We ran rev-vdW-DF2 on Sr3CdS4 in Pm-3m and found that its polycrystalline longitudinal sound velocity is 4.929 km s⁻¹, its S-wave velocity of the polycrystalline material is 2.857 km s⁻¹ and its θD^el is 318.2 K.
We ran SevenNet-0 (machine-learned potential) on Y4SeO3F4 in I4mm and found that its max. Γ phonon freq. (computed cell) is 467.9 cm⁻¹.
When Sc2NiSb in Amm2 (on the lattice of Sc2NiAs) is calculated with HSE06, the calculated energy gap is 0.00 eV.
When Sr2OI2 in Ibam (biaxially strained by +2% in the (100) plane) is calculated with PET-OMat-S+D3(BJ) (machine-learned potential), the atomic volume is 31.6 A^3/atom. When unstrained Sr2OI2 (Ibam) is measured, the volume is 31.09 Å³/atom (173 K, diffraction).
When CuAu2PdIn in P3m1 is calculated with SevenNet-0 (machine-learned potential), the bulk modulus is 105 GPa.
We ran LDA on Sn2Ge2RuP4 in P1 and found that its hole effective mass mh* harmonically averaged over directions is 1.228 mₑ.
When InGa2AlN2P2 in Pm is calculated with HSE06, the atomic volume is 16.4 A^3/atom.
When ordered Sc2Se2.5S0.5 in Pm is calculated with vdW-DF2 (remark: doubtful), the electron effective mass is 1.01 mₑ.
We ran PBEsol on GaAl2N3 in P-3m1 (+1% strain applied along the [11-20] axis) and found that its total energy per atom referenced to zero strain is 1.191 meV atom⁻¹ and its applied uniaxial stress (σ > 0 for tension) is 4.702 GPa.
We ran PBEsol on HfTaAl2 in P4/mmm and found that its bulk modulus is 139 GPa.
When Zr2WN in P63/mmc is calculated with MS-PBEl, the electronic density of states near the Fermi level (within about 0.2 eV) is 0.770 states/eV per atom.
We ran r2SCAN+SOC on Hf2Ti2CN3 in P3m1 and found that its electronic density of states near the Fermi level (within about 0.2 eV) is 0.297 states/eV per atom.
When Cu2NiSiO4 in P2/m is calculated with PET-OMat-S (machine-learned potential) (remark: without LO-TO splitting), the highest-frequency Γ mode without LO–TO splitting is 755 cm⁻¹.
We ran PBEsol on CaYSe2 in P4/mmm and found that its C13 is 17.26 GPa, its C33 is 172.1 GPa, its C44 is 28.86 GPa, its intraband plasma frequency ωp (isotropic average) is 4.741 eV, its unscreened plasma energy in the basal plane is 4.812 eV and its ωp ∥ c is 4.597 eV.
When Ga4SbP3 in P-43m is calculated with r2SCAN, the atomic volume is 22.2 A^3/atom.
We ran GFN1-xTB (tight binding) on AgCu2I4 in P-42m and found that its bulk modulus is 21 GPa.
When Ca2Zn3La in P4/mmm is calculated with r2SCAN, the atomic volume is 25.1 A^3/atom.
When MgHg4Se2Te3 in I-4m2 is calculated with HSE06, the atomic volume is 32.2 A^3/atom.
When NbO2 in Pa-3 is calculated with r2SCAN, the atomic volume is 10.8 A^3/atom. Experimentally, NbO2 (I41/a) has a volume of 11.71 Å³/atom (diffraction).
When AgZn2BO4 in I-42m is calculated with PBEsol, the atomic volume is 10.3 A^3/atom.
When HfPt2 in I4/mmm is calculated with MS-B86bl, the atomic volume is 16.9 A^3/atom.
We ran PET-OMAD-S (machine-learned potential) on HfAlSi in Fdd2 and found that its E_f is -0.42 eV/atom.
When β-AuSe (+0.5% strain applied along the [001] axis) is calculated with r2SCAN+D3(BJ) (remark: without LO-TO splitting), the highest-frequency Γ mode without LO–TO splitting is 228 cm⁻¹.
When BaSr2O3 in Immm is calculated with r2SCAN, the E_f is -2.76 eV/atom.